DFT results

Q: What does GGA-PBEsol give for Ir2PuSi2 (space group #129) (+1.5% uniaxial strain along [110]) (remark: not the ground state)?
A: The lattice constant a is 4.110 Å, the lattice constant c is 9.791 Å, the density is 13.75 g/cm³, the mean distance to the nearest neighbour is 2.530 Å, the shortest distance from Si to its first shell of neighbours is 2.365 Å and the longest distance from Si to its first shell of neighbours is 2.419 Å.

Q: What does r2SCAN meta-GGA give for TiHf2NbO8 (space group Cm) (-2.4% uniaxial strain along [001])?
A: The lattice constant a is 10.96 Å, the lattice constant b is 3.951 Å, the lattice constant c is 7.688 Å, the density is 6.654 g/cm³, the mean distance to the nearest neighbour is 1.990 Å and the shortest distance from Nb to its first shell of neighbours is 1.954 Å.

Task: estimate the r2SCAN+rVV10 result for CrPdTe4 (space group #10).
Answer: lattice constant a 5.593 Å, lattice constant b 4.012 Å, lattice constant c 6.847 Å, density 7.229 g/cm³, mean distance to the nearest neighbour 2.697 Å and β of the conventional cell 90.12 °

Task: estimate the HSE06+D3 result for LaFCl2 (space group #160) (+0.5% uniaxial strain along [1-100]).
Answer: lattice constant a 4.173 Å, lattice constant c 19.58 Å, density 3.873 g/cm³, mean distance to the nearest neighbour 2.690 Å, shortest distance from Cl to its first shell of neighbours 2.978 Å and longest distance from Cl to its first shell of neighbours 2.997 Å

Q: What does GGA-PBEsol give for rock-salt CsF?
A: The lattice constant a is 5.948 Å, the density is 4.794 g/cm³ and the mean distance to the nearest neighbour is 2.974 Å.
In experiments on it, a = 6.02 Å (293 K) and the density is 4.64 g/cm³ (single crystal).

Task: estimate the r2SCAN meta-GGA result for HfFeAl5 (space group P4/mmm) (at 10 GPa).
Answer: lattice constant a 3.983 Å, lattice constant c 6.509 Å, density 5.938 g/cm³, mean distance to the nearest neighbour 2.488 Å, shortest distance from Fe to its first shell of neighbours 2.356 Å and longest distance from Fe to its first shell of neighbours 2.356 Å

Task: estimate the r2SCAN+rVV10 result for ordered MoBr3.5Cl0.5 (space group #8).
Answer: lattice constant a 12.11 Å, lattice constant b 6.876 Å, lattice constant c 8.595 Å, density 4.894 g/cm³, mean distance to the nearest neighbour 2.474 Å and β of the conventional cell 131.7 °

Task: estimate the r2SCAN+D3(BJ) result for In3Te4 (space group #166) (+3% uniaxial strain along [0001]).
Answer: lattice constant a 4.255 Å, lattice constant c 42.48 Å, density 6.394 g/cm³, mean distance to the nearest neighbour 2.934 Å, shortest distance from In to its first shell of neighbours 2.864 Å and longest distance from In to its first shell of neighbours 3.219 Å
As measured, unstrained In3Te4 (hR7, R-3m) has a = 4.27, c = 40.9 Å.

Task: estimate the r2SCAN meta-GGA result for Al2CuNiCo (space group #156).
Answer: lattice constant a 3.924 Å, lattice constant c 4.854 Å, density 6.031 g/cm³, mean distance to the nearest neighbour 2.378 Å, shortest distance from Cu to its first shell of neighbours 2.416 Å and longest distance from Cu to its first shell of neighbours 2.790 Å

Q: What does HSE06+D3 give for Si2H4O2SSe (space group Pc) (at 2 GPa)?
A: The lattice constant a is 5.492 Å, the lattice constant b is 5.976 Å, the lattice constant c is 8.226 Å, the density is 2.601 g/cm³, the mean distance to the nearest neighbour is 1.577 Å and the shortest distance from Si to its first shell of neighbours is 1.458 Å.

Task: estimate the r2SCAN meta-GGA result for LaOsAl4 (space group Pmma) (+1.2% biaxial strain in the (010) plane).
Answer: lattice constant a 7.908 Å, lattice constant b 4.161 Å, lattice constant c 7.184 Å, density 6.140 g/cm³, mean distance to the nearest neighbour 2.635 Å and shortest distance from Os to its first shell of neighbours 2.404 Å

Task: estimate the GGA-PBEsol result for Zn4Cd2SeTe5 (space group #156).
Answer: lattice constant a 4.324 Å, lattice constant c 21.34 Å, density 5.784 g/cm³ and mean distance to the nearest neighbour 2.620 Å